{"compound": "Cl", "space_group": "C2/m", "method": "r²SCAN+D3(BJ)", "volume [Å^3/atom]": 26.9, "expt.": "Cl (Cmce): volume = 28.86 Å³/atom (113 K, diffraction)"}
{"compound": "As₂Cr₃O₂Pb₂", "space_group": "I4̄m2", "system": "(001) biaxial strain, ε = -2%", "method": "DFT (PBEsol)", "unit-cell parameter a [angstrom]": 3.837, "c-axis lattice parameter [angstrom]": 20.30, "volumetric mass density [g/cm3]": 8.363, "mean nearest-neighbour (NN) spacing [angstrom]": 2.306, "smallest first-neighbour distance of lead [angstrom]": 2.561, "maximum first-shell Pb–neighbour separation r_max [angstrom]": 2.918}
{"compound": "Mg₂O₃V", "space_group": "Immm", "system": "uniaxially strained by +2% along [010], zero transverse strain", "method": "PET-OMat-S+D3(BJ) (machine-learned potential)", "energy relative to the unstrained structure [meV per atom]": 3.845, "uniaxial stress (+ tensile, − compressive) [GPa]": 5.989}
{"compound": "BaNb₇O₉", "space_group": "P4/mmm", "method": "BEEF-vdW", "DOS within ~0.4 eV of E_F [states/eV per atom]": 0.279}